WMoTe4 (space group Pmmn), +1.5% uniaxial strain along [001]; rVV10; computed energy band gap 0.72 eV
gray As (space group R-3m, #166); optB86b-vdW; computed energy band gap 0.00 eV; vs measured: As (amorphous): band gap = 1.18 eV (300 K)
β-GaAlO3, +1.6% uniaxial strain along [100], other dimensions held; HSEsol; computed energy band gap 5.03 eV; vs measured: GaAlO3 (alloy, R-3c): band gap = 6.45 eV (film, XPS energy-loss onset)
orthorhombic VOTe (space group Pmn21, #31), on the lattice of VOSe; RPBE; computed energy band gap 0.00 eV
monoclinic In2GaAl3N6 (space group Cm, #8); LAK; computed energy band gap 2.40 eV
rhombohedral KNbO3; hybrid DFT (HSE06); computed energy band gap 3.97 eV
pyrophanite (MnTiO3), +2% uniaxial strain along [0001]; DFT-PBEsol; computed energy band gap 1.16 eV
monoclinic ordered Hf0.5Ti0.5O2 (space group Pc, #7), -1.5% uniaxial strain along [001]; hybrid DFT (HSE06); computed energy band gap 4.89 eV; vs measured: Hf0.5Ti0.5O2 (orthorhombic, Pbcn): optical gap = 3.42 eV (film, annealed, indirect allowed transition, XPS Hf:Ti 0.38:0.62, optical absorption)